According to HSE06@PBE, rhenium nitride tetrachloride (I4, #79) (+2.4% uniaxial strain along [001], other dimensions held) has a theoretical smallest direct gap of 2.318 eV. According to SevenNet-0 (machine-learned potential), CuZnO₂ (copper zinc oxide) (P3m1, #156) has an elastic constant C44 of 21.86 GPa, a Poisson's ratio (Hill average) of 0.413, a longitudinal speed of sound in a polycrystal of 5.264 km/s, a transverse speed of sound in a polycrystal of 2.024 km/s and an elastic Debye temperature of 297.9 K. At the HSE06@PBE level, ordered Cs₀.₅Rb₀.₅Cl (R3̄m, #166) shows a theoretical band gap of 6.09 eV. According to PBE+U, a sheet of FeCrO4 (+3% uniaxial strain in its plane, at right angles to a shortest lattice vector, other dimensions held) has a magnetic moment of 1.00 μB/atom. According to GFN1-xTB (tight binding), SiSn (Fm-3m) has a volume of 19.6 Å³/atom. According to RPBE, ZrPtSi₄ (zirconium platinum silicide) (Amm2, #38) (remark: doubtful: it includes the strain energy of another functional's geometry) has a formation energy of -0.22 eV/atom. At the rVV10 level, Zr₄Hf₂C₃N₃ (Cm, #8) shows a theoretical band gap of 0.00 eV. As measured, CrPbO4 (P21/c) has a volume of 14.67 Å³/atom (diffraction). At the DFT-PBEsol level, CrPbO₄ (chromium lead oxide) (Cmmm, #65) shows a volume of 11.7 Å³/atom.